Calculated properties

DFT (r2SCAN) gives HgCrTeO6 (space group C2/c) a maximum local moment m_max of 1.64 μ_B and an energetic preference for ferromagnetism over the lowest-lying alternative ordering of -6 meV per magnetic atom.
r²SCAN+U gives Cr2O7Y2 (space group I4_1/a) a maximum local moment m_max of 1.76 μ_B, a μ_0M of 0.38 T and an energetic preference for ferromagnetism over the lowest-lying alternative ordering of 17 meV per magnetic atom.
DFT (r2SCAN) gives CrSi4Ti (space group P2) a maximum local moment m_max of 1.07 μ_B, a μ_0M of 0.00 T, a magnitude of the spin polarization at the Fermi level of 0.00 % and an energetic preference for ferromagnetism over the lowest-lying alternative ordering of -15 meV per magnetic atom.
DFT (r2SCAN) predicts that Co3Fe8HoTi (space group Imm2) (remark: 4f moments left out) has a maximum local moment m_max of 2.83 μ_B, a μ_0M of 1.61 T, a magnitude of the spin polarization at the Fermi level of 31 % and an energetic preference for ferromagnetism over the lowest-lying alternative ordering of 93 meV per magnetic atom.
DFT (r2SCAN) predicts that CoNdSi (space group P4/nmm) (remark: 4f moments left out) has a maximum local moment m_max of 0.87 μ_B, a μ_0M of 0.00 T, a magnitude of the spin polarization at the Fermi level of 0.00 % and an energetic preference for ferromagnetism over the lowest-lying alternative ordering of -11 meV per magnetic atom.
DFT (r2SCAN) predicts that InLa2O (space group Cmcm) (remark: the magnetic order is undecided) has a maximum local moment m_max of 0.04 μ_B, a μ_0M of 0.04 T and a magnitude of the spin polarization at the Fermi level of 23 %.
DFT (r2SCAN) gives AsTi (space group Fm-3m) a maximum local moment m_max of 0.39 μ_B, a μ_0M of 0.00 T, a magnitude of the spin polarization at the Fermi level of 0.00 % and an energetic preference for ferromagnetism over the lowest-lying alternative ordering of -7 meV per magnetic atom.
r²SCAN+U gives Na2Ni3O5 (space group P-1) (remark: the magnetic order is undecided) a maximum local moment m_max of 1.59 μ_B and an energetic preference for ferromagnetism over the lowest-lying alternative ordering of -33 meV per magnetic atom.
r²SCAN+U gives BiMg2FeO6 (space group R3) a maximum local moment m_max of 3.97 μ_B, a μ_0M of 0.00 T and an energetic preference for ferromagnetism over the lowest-lying alternative ordering of -12 meV per magnetic atom.
In the lab, CoGaMnV (alloy, Fm-3m) shows a saturation moment per atom of 0.0925 μB (5 K, magnetization). DFT (r2SCAN) gives CoGaMnV (space group P-43m) a maximum local moment m_max of 2.65 μ_B, a μ_0M of 0.01 T and a magnitude of the spin polarization at the Fermi level of 70 %.
DFT (r2SCAN) predicts that CHf2Nb (space group R-3m) has a maximum local moment m_max of 0.14 μ_B, a μ_0M of 0.00 T, a magnitude of the spin polarization at the Fermi level of 0.00 % and an energetic preference for ferromagnetism over the lowest-lying alternative ordering of -4 meV per magnetic atom.
r²SCAN+rVV10 predicts that In3Sc10Te3 (space group P-62m) has a maximum local moment m_max of 0.23 μ_B, a μ_0M of 0.00 T, a magnitude of the spin polarization at the Fermi level of 0.00 % and an energetic preference for ferromagnetism over the lowest-lying alternative ordering of -5 meV per magnetic atom.